First-principles data

Ag2Ga2Y in Fmmm
functional: GGA-PBEsol
volume: 19.0 Å³/atom

SSeZn2 in R3m
functional: r²SCAN
volume: 21.1 Å³/atom

SeTe2 in P1
functional: LDA
volume: 28.9 Å³/atom

BaGe6Pt2Sr in Amm2, -1.5% uniaxial deformation along [001]
functional: r²SCAN+SOC
volume: 21.0 Å³/atom

BeMg3Te4 in P-43m
functional: r²SCAN0
volume: 30.3 Å³/atom

CdMg2Se4Zn in P-4m2, (110) plane strained biaxially by +1%
functional: MACE-MPA-0 (machine-learned potential)
volume: 27.2 Å³/atom

As2CdSr2 in Cmc21
functional: PET-MAD-S 1.6 (machine-learned potential)
volume: 28.9 Å³/atom
experiment: volume = 28.52 Å³/atom (150 K, diffraction)

HfK2NbO6 in Fm-3m
functional: LDA
volume: 13.0 Å³/atom

AlHf2In in I-4m2
functional: WC
volume: 20.0 Å³/atom

As3Ga5InSb3 in P3m1
functional: N12
volume: 26.5 Å³/atom

BaMoO4 in I41/amd
functional: PET-OMat-S (machine-learned potential)
volume: 19.8 Å³/atom
experiment: BaMoO4 (I41/a): volume = 16.67 Å³/atom (298 K, diffraction)

F6InRh in R-3
functional: r²SCAN
volume: 13.1 Å³/atom

InNPb in P4/nmm
functional: r²SCAN+rVV10
volume: 20.1 Å³/atom

Ti5W4 in P-3m1
functional: HISS
volume: 16.2 Å³/atom

NiCu2 in I4/mmm
functional: PET-OMAD-S (machine-learned potential)
volume: 10.9 Å³/atom

spinel MgO4V2 in Fd-3m, +1.6% uniaxial deformation along [001]
functional: SevenNet-0 (machine-learned potential)
remark: not the ground state
volume: 11.2 Å³/atom
experiment: unstrained MgO4V2 (Fd-3m): volume = 10.66 Å³/atom (diffraction)